[PBE] Ge2ZrTiO6 in Pmm2 (remark: doubtful): hole mass (harmonic mean over directions) = 0.724 m_e
[PET-OMat-S (machine-learned potential)] FeMn2Ni in P2/m: energy of formation = 0.05 eV/atom
[PBE] CsCl-type LiAu: density of states within about 0.2 eV of the Fermi level = 0.236 states/eV per atom, mean Fermi velocity = 9.141 10⁵ m/s, energy relative to the P2/m structure = -68.09 meV/atom
[PET-MAD-S 1.6 (machine-learned potential)] MoGeSi in I4mm, tetragonal, (001) biaxial strain, ε = +1%: energy relative to the unstrained cell = 3.854 meV/atom, mean in-plane stress, positive in tension = 4.296 GPa
[MS2] FeO in I-4m2: density of states within about 0.4 eV of the Fermi level = 0.352 states/eV per atom, largest spin moment on one atom = 3.016 μB; vs lab value: FeO (Fm-3m): ordered moment 4.03 μB (for Fe, for the composition Fe₀.₉₉O, at 8 K, by neutron diffraction, on a powder)
[PET-OMAD-S (machine-learned potential)] HfSe2, two-dimensional structure, under an in-plane biaxial strain of +1%: energy relative to the unstrained cell = 2.275 meV/atom, mean in-plane stress, positive in tension = 0.958 N/m
[LAK] MgHg2ZnSe4 in P-4m2, tetragonal (remark: doubtful: it includes the strain energy of another functional's geometry): energy relative to the Pmm2 order = -1.229 meV/atom
[PW91] LiAgP2S6 in C2, monoclinic, (010) biaxial strain, ε = -1.5% (remark: doubtful): hole mass (harmonic mean over directions) = 0.939 m_e